First-principles data

When tetranickel nitride (P-43m, cubic) is calculated with PBEsol, the density of states within about 0.2 eV of the Fermi level is 0.898 states/eV per atom.

We ran PBE on CuCoZr4 (I422, tetragonal) (at the lattice parameters of Zr4CoAu) and found that its density of states within about 0.2 eV of the Fermi level is 1.278 states/eV per atom.

We ran RPBE on Al2SrSi2 (P-3m1, trigonal) (at 3 GPa) and found that its density of states within about 0.2 eV of the Fermi level is 0.132 states/eV per atom.

When PtVTe4 (C2/m, monoclinic) is calculated with vdW-DF2, the density of states within about 0.2 eV of the Fermi level is 0.543 states/eV per atom, the spin polarisation near the Fermi level is 47.69 % and the largest spin moment on one atom is 1.660 μB.

When TeSe (P4/mmm) (-0.75% uniaxial strain along [110]) is calculated with PBEsol, the density of states within about 0.2 eV of the Fermi level is 0.524 states/eV per atom and the mean Fermi velocity is 14.54 10⁵ m/s.

We ran rSCAN on ReMoS4 (P-6m2, hexagonal) (at 2 GPa) and found that its density of states within about 0.2 eV of the Fermi level is 0.403 states/eV per atom, its spin polarisation near the Fermi level is 44.97 % and its largest spin moment on one atom is 0.675 μB.

When simple cubic silicon is calculated with MS2, the density of states within about 0.2 eV of the Fermi level is 0.424 states/eV per atom.

When ZrMoN2 (R-3m) (+1.8% shear strain between [11-20] and [0001]) is calculated with PBEsol, the density of states within about 0.2 eV of the Fermi level is 0.551 states/eV per atom and the mean Fermi velocity is 4.747 10⁵ m/s.

When MgCd3 (R-3m, rhombohedral) is calculated with LDA, the density of states within about 0.2 eV of the Fermi level is 0.356 states/eV per atom and the mean Fermi velocity is 10.55 10⁵ m/s.

We ran r2SCAN on CuPbCeO4 (I4mm, tetragonal) and found that its density of states within about 0.2 eV of the Fermi level is 0.113 states/eV per atom.

We ran vdW-DF-cx on NbMoSe2Te2 (P-6m2) (remark: doubtful: the average over energy may be far from the value at the Fermi level itself, and can even change the other way) and found that its density of states within about 0.2 eV of the Fermi level is 0.768 states/eV per atom.

When ZrHfN2 (P4/nmm, tetragonal) (+2.4% shear deformation between [100] and [001]) is calculated with vdW-DF-C09, the density of states within about 0.2 eV of the Fermi level is 0.296 states/eV per atom.

We ran PBE on Cr3Si-type PtMo3 (+2% equibiaxial strain in (111)) (remark: doubtful: the average over energy may be far from the value at the Fermi level itself, and can even change the other way) and found that its density of states within about 0.2 eV of the Fermi level is 1.064 states/eV per atom.

We ran r2SCAN on PdAu3Sn (P3m1) (-0.75% biaxial strain in the (0001) plane) and found that its density of states within about 0.2 eV of the Fermi level is 0.410 states/eV per atom, its energy relative to the unstrained cell is 0.896 meV/atom and its mean in-plane stress, positive in tension is -0.997 GPa.

When Fe2Co3PdNi2 (Pmm2) is calculated with PBE, the density of states within about 0.2 eV of the Fermi level is 0.780 states/eV per atom, the spin polarisation near the Fermi level is -59.11 % and the largest spin moment on one atom is 2.840 μB.

We ran PBEsol on VTa4C5 (C2/m, monoclinic) (at 9 GPa) and found that its density of states within about 0.2 eV of the Fermi level is 0.346 states/eV per atom.

When CoMnRuSi (F-43m, cubic) is calculated with r2SCAN, the density of states within about 0.2 eV of the Fermi level is 0.444 states/eV per atom, the mean Fermi velocity is 1.866 10⁵ m/s, the spin polarisation near the Fermi level is 85.20 % and the largest spin moment on one atom is 3.102 μB.

When delta-tungsten mononitride (P-6m2, hexagonal) is calculated with r2SCAN, the density of states within about 0.2 eV of the Fermi level is 0.491 states/eV per atom and the mean Fermi velocity is 7.315 10⁵ m/s.

We ran PBE on BaTaO3 (Pm-3m) and found that its density of states within about 0.2 eV of the Fermi level is 0.245 states/eV per atom, its shear modulus (Hill average) is 93.35 GPa, its Young's modulus (Hill average) is 238.7 GPa, its elastic constant C11 is 346.6 GPa, its elastic constant C12 is 96.42 GPa and its elastic constant C44 is 76.63 GPa.

We ran PBEsol on CdYPd (P-62m) and found that its density of states within about 0.2 eV of the Fermi level is 0.735 states/eV per atom, its shear modulus (Hill average) is 24.31 GPa, its Young's modulus (Hill average) is 67.11 GPa, its elastic constant C11 is 130.6 GPa, its elastic constant C12 is 77.11 GPa and its elastic constant C13 is 84.52 GPa.

We ran PBEsol on SnIn6 (C2/m, monoclinic) (remark: doubtful: the k-mesh, or the interpolation on it, may be too coarse) and found that its density of states within about 0.2 eV of the Fermi level is 0.442 states/eV per atom.

We ran PBEsol on SnLiMg (F-43m, cubic) and found that its density of states within about 0.2 eV of the Fermi level is 0.428 states/eV per atom, its mean Fermi velocity is 8.366 10⁵ m/s, its shear modulus (Hill average) is 14.09 GPa, its Young's modulus (Hill average) is 37.48 GPa, its elastic constant C11 is 53.17 GPa and its elastic constant C12 is 28.62 GPa.

When Cu2Ni2N (P4/mmm, tetragonal) (ε_[110] = +0.8%, uniaxial) is calculated with r²SCAN+rVV10 (remark: doubtful), the density of states within about 0.2 eV of the Fermi level is 0.418 states/eV per atom and the spin polarisation near the Fermi level is -42.65 %.

We ran PBE+SOC on CuHgAs (P4/nmm, tetragonal) (at 1.5 GPa) and found that its density of states within about 0.2 eV of the Fermi level is 0.319 states/eV per atom.

We ran PW91 on Sn3Ge (P-4m2, tetragonal) (-2.4% (001) biaxial strain, out-of-plane dimension fixed) and found that its density of states within about 0.2 eV of the Fermi level is 0.076 states/eV per atom, its energy relative to the unstrained cell is 11.74 meV/atom and its mean in-plane stress, positive in tension is -2.480 GPa.

When CoRe6Mo (P-6m2, hexagonal) is calculated with WC (remark: doubtful: the average over energy may be far from the value at the Fermi level itself, and can even change the other way), the density of states within about 0.2 eV of the Fermi level is 0.839 states/eV per atom.

When Sn3Sb5 (P4mm, tetragonal) is calculated with PBEsol, the density of states within about 0.2 eV of the Fermi level is 0.281 states/eV per atom.

We ran WC on GaAlSb2 (P4/mmm, tetragonal) and found that its density of states within about 0.2 eV of the Fermi level is 0.549 states/eV per atom and its mean Fermi velocity is 8.499 10⁵ m/s.

When gamma-CuTi (ε_[110] = +1.5%, uniaxial) is calculated with PBEsol, the density of states within about 0.2 eV of the Fermi level is 0.602 states/eV per atom, the mean Fermi velocity is 3.864 10⁵ m/s and the energy relative to the unstrained cell is 1.480 meV/atom.

When FeNi (Pm-3m) is calculated with LDA, the density of states within about 0.2 eV of the Fermi level is 1.647 states/eV per atom, the mean Fermi velocity is 2.464 10⁵ m/s, the spin polarisation near the Fermi level is -79.67 % and the largest spin moment on one atom is 2.594 μB. In the lab, FeNi (alloy, Fm-3m) shows an ordered moment of 2.6 μB (for Fe, neutron diffuse scattering).

We ran BLYP on Ga5CoY (P4/mmm, tetragonal) and found that its density of states within about 0.2 eV of the Fermi level is 0.315 states/eV per atom.

When CoPt (Pm-3m) is calculated with PBEsol, the density of states within about 0.2 eV of the Fermi level is 1.680 states/eV per atom, the spin polarisation near the Fermi level is -82.15 %, the largest spin moment on one atom is 1.920 μB and the energy relative to the P4/mmm structure is 194.7 meV/atom. In experiments on CoPt (CuAuI type, P4/mmm), the ordered moment is 1.6 μB (for Co, ordered).